{"formula": "Rb3MnO3", "sg": "P21/c", "xc": "r2SCAN", "largest local magnetic moment (spin contribution) [Bohr magnetons]": 3.550}
{"formula": "NaTl2FeF6", "sg": "Fm-3m", "xc": "r2SCAN", "largest local magnetic moment (spin contribution) [Bohr magnetons]": 4.280}
{"formula": "CuCrO2", "sg": "C2/m", "case": "+0.8% uniaxial strain along [001]", "xc": "LDA+U", "largest local magnetic moment (spin contribution) [Bohr magnetons]": 2.840, "experiment": "unstrained CuCrO2 (R-3m): ordered moment = 2.8 μB (single crystal, for Cr, 5 K, neutron diffraction)"}
{"formula": "Co5Pt3Ni2", "sg": "P2/m", "xc": "LDA", "largest local magnetic moment (spin contribution) [Bohr magnetons]": 1.652}
{"formula": "CdMn2O3", "sg": "C2/m", "case": "antiferromagnetic order between adjacent (010) planes", "xc": "rSCAN", "largest local magnetic moment (spin contribution) [Bohr magnetons]": 4.525}
{"formula": "SrMnF5", "sg": "P212121", "xc": "r2SCAN", "largest local magnetic moment (spin contribution) [Bohr magnetons]": 3.750}
{"formula": "CaMnAsBi", "sg": "I4/mmm", "xc": "PBE", "largest local magnetic moment (spin contribution) [Bohr magnetons]": 3.545}
{"formula": "FeCl2", "sg": "C2/m", "case": "in the MnCl2 lattice", "xc": "PBE", "largest local magnetic moment (spin contribution) [Bohr magnetons]": 3.393, "experiment": "unstrained FeCl2 (R-3m): ordered moment = 4.2 μB (for Fe, 4.2 K)"}
{"formula": "CuAlCr4S8", "sg": "F-43m", "case": "(111) biaxial strain, ε = +1%", "xc": "PBEsol", "largest local magnetic moment (spin contribution) [Bohr magnetons]": 2.854, "strain energy Es [meV/atom]": 1.676, "avg. in-plane stress (+ = tension) [GPa]": 1.742, "experiment": "unstrained CuAlCr4S8 (F-43m): ordered moment = 2.2 μB (for Cr, 2 K, powder neutron diffraction)"}
{"formula": "CoCO3", "sg": "R-3c", "case": "+3% uniaxial strain along [0001]", "xc": "PBEsol", "largest local magnetic moment (spin contribution) [Bohr magnetons]": 2.502}
{"formula": "Mn2TaNbO7", "sg": "Cmc21", "xc": "PBE+U", "largest local magnetic moment (spin contribution) [Bohr magnetons]": 4.650}
{"formula": "MgNi3O4", "sg": "R-3m", "case": "+2.4% biaxial strain in the (11-20) plane", "xc": "PBEsol", "largest local magnetic moment (spin contribution) [Bohr magnetons]": 1.267, "strain energy Es [meV/atom]": 10.03, "avg. in-plane stress (+ = tension) [GPa]": 7.684}